Computed values

r2SCAN predicts that monoclinic SnFe₃Si in Pm has an E_f of -0.13 eV per atom.
r2SCAN predicts that orthorhombic Zn₃CuIr in Cmmm has a ρ of 11.40 g cm⁻³, a signed distance to the hull of all other phases (positive above) of 39 meV per atom, a cohesive energy per atom of 3.29 eV per atom and a density of states at the Fermi energy of 0.33 per eV per atom.
r2SCAN predicts that tetragonal CoMn₂GeC in P4/mmm has a volume per atom of 12.1 Å^3/atom.
PBEsol+DMFT at 600 K with a fixed double counting, paramagnetic predicts that trigonal Pd₂Ni in P-3m1 (double counting: fixed, kelvin: 600) has a PM-state E_gap (DMFT) of 0.0 eV, a DMFT quasiparticle mass enhancement m*/mb of 1.90, a Sommerfeld coefficient γ per formula unit from DMFT of 32.0 mJ/(mol K²), a largest PM-state long-lived site magnetic moment along one axis calculated with DMFT of 0.70 Bohr magnetons and a largest instantaneous local magnetic moment along one axis from DMFT of 1.08 Bohr magnetons.
r2SCAN gives monoclinic TaMg₂LaO₆ in P2₁ a compression modulus of 151 GPa.
r2SCAN predicts that TaMn2SiC2 in P63/mmc has an E_f of -0.22 eV per atom.
As measured, S (R-3) has a density of 2.14 g/cm³ (epsilon rhombohedral (S6 rings)). As measured, S (Fddd) has a cohesive energy of 278.81 kJ/mol, or 2.8896 eV per atom (enthalpy of atomisation). r2SCAN+rVV10 predicts that rhombohedral S in R-3 has a ρ of 2.30 g cm⁻³ and a cohesive energy per atom of 3.04 eV per atom.
r2SCAN gives cubic Rb₂FrAs in Fm-3m a modulus of elasticity in shear of 7 GPa and a Young's modulus (Y) of 17 GPa.
PBEsol predicts that orthorhombic IrCo₇Mg₄Y₄ in Cmm2 has a volume per atom of 17.9 Å^3/atom.
r2SCAN gives monoclinic MoNbO₂ in P2₁/c (remark: the magnetic order is undecided) a net magnetization of 0.03 μB/atom.
r2SCAN+rVV10 predicts that orthorhombic RuCuO₅ in P2₁2₁2 has a computed Eg of 0.00 eV.
r2SCAN predicts that trigonal Ga₂Fe₃Te₆ in P-3m1 has a ρ of 5.91 g cm⁻³, a signed distance to the hull of all other phases (positive above) of 139 meV per atom, a cohesive energy per atom of 3.14 eV per atom and a density of states at the Fermi energy of 0.07 per eV per atom.
r2SCAN predicts that the hexagonal Re₂W₂ScC₄ (10-10) surface in P6₃mc has a workfunction of 4.28 eV.
r2SCAN predicts that cubic CoMn₁₄Ge in Pm-3m has an E(lowest collinear) − E(spin spiral) of 0.0 meV per magnetic atom, a spin-spiral rotation angle per unit length of 0 ° per nm, an angular deviation δθ from collinearity for the nearest twisted spin pair in the magnetic spiral of 0.00 degrees and a share of the cost of twisting the spins removed by exchange frustration of 30 %.
r2SCAN+rVV10 gives tetragonal SnMnAs₂ in I-42d a maximum on-site magnetic moment of 4.10 Bohr magnetons, a volume magnetization μ0M of 0.00 T and an E(lowest non-FM order) − E(FM) of -104 meV per magnetic atom.
PBEsol gives cubic InPdCoZr in F-43m a compression modulus of 155 GPa.
r2SCAN+DMFT at 660 K with U = 6.5 eV, J = 0.84 eV and a fixed double counting, paramagnetic gives Nb6Mn6BeSi5 in P-62m (u: 6.5, j: 0.84, double counting: fixed, bands: r2scan, kelvin: 660) a PM-state E_gap (DMFT) of 0.0 eV, a largest PM-state long-lived site magnetic moment along one axis calculated with DMFT of 1.25 Bohr magnetons and a largest instantaneous local magnetic moment along one axis from DMFT of 2.38 Bohr magnetons.
r2SCAN+rVV10 predicts that orthorhombic CuTlSiTe₃ in P222₁ has a computed Eg^dir of 0.55 eV.
r2SCAN+rVV10 gives monoclinic HfNiTe₄ in P2/c an E_f of -0.50 eV per atom.
r2SCAN+rVV10 predicts that YCoGaTe5 in P-1 has a ρ of 5.90 g cm⁻³, a signed distance to the hull of all other phases (positive above) of 95 meV per atom, a cohesive energy per atom of 3.73 eV per atom and a density of states at the Fermi energy of 0.30 per eV per atom.
r2SCAN gives monoclinic Ga₅Ge₂Bi in Pm a ρ of 6.28 g cm⁻³, a signed distance to the hull of all other phases (positive above) of 113 meV per atom, a cohesive energy per atom of 2.92 eV per atom and a density of states at the Fermi energy of 0.25 per eV per atom.
r2SCAN predicts that triclinic CuKCl₂F in P-1 (remark: the magnetic order is undecided) has a maximum on-site magnetic moment of 0.63 Bohr magnetons, a volume magnetization μ0M of 0.00 T and an E(lowest non-FM order) − E(FM) of -0.3 meV per magnetic atom.
When CdSe (P63mc) is measured, the volume is 28.05 Å³/atom (diffraction). r2SCAN+rVV10 gives CdSe in P42/mnm a volume per atom of 29.8 Å^3/atom.
HSE06 predicts that SrLa2Re4O12 in Pm has a computed Eg of 2.34 eV.
r2SCAN+rVV10 predicts that orthorhombic Sr₅GeSb₂ in Pnma has a modulus of elasticity in shear of 21 GPa and a Young's modulus (Y) of 52 GPa.
In the lab, VFeO4 (Cmcm) shows a volume of 11.86 Å³/atom (diffraction). r2SCAN+U gives monoclinic VFeO₄ in P2₁ a volume per atom of 10.2 Å^3/atom.
r2SCAN gives tetragonal Mn₂NdGeSi in I4mm a ρ of 6.41 g cm⁻³, a signed distance to the hull of all other phases (positive above) of 2 meV per atom and a density of states at the Fermi energy of 0.49 per eV per atom.
r2SCAN predicts that NiRhTe4 in P21/c has a net magnetization of 0.00 μB/atom.
r2SCANh gives trigonal Cr₄CoTe₈ in P-3m1 a ρ of 6.50 g cm⁻³.
r2SCAN predicts that orthorhombic Re₃OsO₈ in Immm has a compression modulus of 306 GPa.
r2SCAN+rVV10 predicts that rhombohedral ReHgCl₆ in R-3 has an E(lowest collinear) − E(spin spiral) of 0.0 meV per magnetic atom, a share of the cost of twisting the spins removed by exchange frustration of 85 %, an angular deviation δθ from collinearity for the nearest twisted spin pair in the magnetic spiral of 0.00 degrees and a spin-spiral rotation angle per unit length of 0 ° per nm.
r2SCAN+rVV10 gives the monoclinic Bi₂InCdNa (101) surface in P2/m a workfunction of 3.72 eV.